We ran vdW-DF on Cs4RhCuC4 in #164 (+1.5% biaxial strain in the (11-20) plane) and found that its volume per atom is 31.0 Å3/atom.
When vacancy-ordered double perovskite Cs2TeCl6 in Fm-3m is calculated with GW (G0W0 from PBE), the theoretical Eg^dir is 4.532 eV.
When InGaS3 in #155 (+1.6% biaxial strain in the (0001) plane, other dimensions held) is calculated with HSE06@PBE, the theoretical Eg^dir is 1.295 eV. Experimentally, unstrained InGaS3 (P61) has a band gap of 2.73 eV (imaging spectroscopic ellipsometry).
When LiNbO3-type magnesium metasilicate (-1.5% uniaxial strain along [0001]) is calculated with PBEsol, the volume per atom is 8.5 Å3/atom. In the lab, unstrained MgSiO3 (Pbca) shows a volume of 10.39 Å³/atom (diffraction).
We ran rev-vdW-DF2 on ordered SnS0.5Se0.5 in #38 and found that its volume per atom is 25.6 Å3/atom.
We ran PET-OMat-S (machine-learned potential) on PbZnS2 in P3m1 (remark: without LO-TO splitting) and found that its highest Γ-point phonon frequency is 293 cm⁻¹.
When CoNi3 in #166 (-1% uniaxial strain along [0001]) is calculated with MEAM (force field), the ΔE vs. the undeformed cell is 1.005 meV per atom and the uniaxial tensile stress (negative in compression) is -2.964 GPa.
We ran PBEsol on TiMoCSn in #25 (at 1.5 GPa) and found that its volume per atom is 17.1 Å3/atom.
We ran PBEsol on Sn2Ge3SiN8 in #8 (+1% biaxial strain in the (001) plane) and found that its lattice parameter a is 10.40 Å, its unit-cell parameter b is 6.001 Å, its c lattice constant is 6.004 Å, its mass density is 6.462 g/cm3, its average nearest-neighbour interatomic distance is 1.958 Å and its shortest center-to-vertex distance in the N coordination polyhedron is 1.901 Å.
When ordered Ta0.5Nb0.5N in #25 is calculated with PBE, the mass density is 11.49 g/cm3, the average nearest-neighbour interatomic distance is 2.227 Å, the lattice parameter a is 2.888 Å, the unit-cell parameter b is 2.954 Å, the c lattice constant is 5.114 Å and the average Nb-site bond length (6 nearest neighbors) is 2.242 Å.
We ran PBEsol on ScInAlN3 in P3m1 (-1% biaxial strain in the (0001) plane) and found that its volume per atom is 10.5 Å3/atom.
When Ti2PtNiSi4 in Pm is calculated with revPBE (remark: doubtful: it includes the strain energy of another functional's geometry), the ΔEf is -0.45 eV/atom.